Computed values

CdNi4Lu (No. 216) / r2SCAN / shear modulus: 72.9 GPa / Young's modulus: 189 GPa / Poisson ratio: 0.30 / density: 10.6 g/cm³ / hydrostatic bulk modulus: 155 GPa / universal anisotropy index: 0.09
AlNi12Cr3 (No. 123) / r2SCAN / shear modulus: 97.8 GPa / Young's modulus: 251 GPa / Poisson ratio: 0.29 / density: 8.40 g/cm³ / hydrostatic bulk modulus: 195 GPa / universal anisotropy index: 1.3
ThRhGa (P-62m) / r2SCAN / shear modulus: 41.2 GPa / Young's modulus: 111 GPa / Poisson ratio: 0.35 / density: 11 g/cm³ / hydrostatic bulk modulus: 125 GPa / universal anisotropy index: 0.16
ZnFeO4B (No. 26) / r2SCAN+U / shear modulus: 68.0 GPa / Young's modulus: 180 GPa / Poisson ratio: 0.32 / density: 4.79 g/cm³ / hydrostatic bulk modulus: 167 GPa / universal anisotropy index: 0.61
C10H12F6FeN4O6S2 (No. 2) / r2SCAN+rVV10 / shear modulus: 6.5 GPa / Young's modulus: 16.8 GPa / Poisson ratio: 0.29 / density: 1.86 g/cm³ / hydrostatic bulk modulus: 12.1 GPa / universal anisotropy index: 1.8
Zr5Ge2Sb (No. 140) / r2SCAN / shear modulus: 72.4 GPa / Young's modulus: 182 GPa / Poisson ratio: 0.26 / density: 7.28 g/cm³ / hydrostatic bulk modulus: 124 GPa / universal anisotropy index: 0.20
beta-PtO2 (Pnnm) / r2SCAN / shear modulus: 99.3 GPa / Young's modulus: 261 GPa / Poisson ratio: 0.32 / density: 11.7 g/cm³ / hydrostatic bulk modulus: 234 GPa / universal anisotropy index: 1.8 [experiment: PtO2 (P-3m1): density = 10.2 g/cm³; PtO2 (Pa-3): bulk modulus = 314 GPa]
FeTi2Si2 (No. 12) / r2SCAN / shear modulus: 99.0 GPa / Young's modulus: 243 GPa / Poisson ratio: 0.23 / density: 4.94 g/cm³ / hydrostatic bulk modulus: 149 GPa / universal anisotropy index: 0.31
Sc3O7P (No. 160) / r2SCAN / shear modulus: 37.0 GPa / Young's modulus: 101 GPa / Poisson ratio: 0.37 / density: 3.20 g/cm³ / hydrostatic bulk modulus: 121 GPa / universal anisotropy index: 1.3
Fe3V2Ti (No. 123) / r2SCAN / shear modulus: 86.5 GPa / Young's modulus: 208 GPa / Poisson ratio: 0.20 / density: 6.75 g/cm³ / hydrostatic bulk modulus: 116 GPa / universal anisotropy index: 0.00
ordered Sc0.25Ga0.75N (No. 8) / r2SCAN / shear modulus: 79.8 GPa / Young's modulus: 208 GPa / Poisson ratio: 0.30 / density: 5.31 g/cm³ / hydrostatic bulk modulus: 178 GPa / universal anisotropy index: 0.08
Mn4MgSi8O22 (No. 1) / r2SCAN+U / shear modulus: 43.5 GPa / Young's modulus: 109 GPa / Poisson ratio: 0.26 / density: 3.25 g/cm³ / hydrostatic bulk modulus: 71.3 GPa / universal anisotropy index: 0.95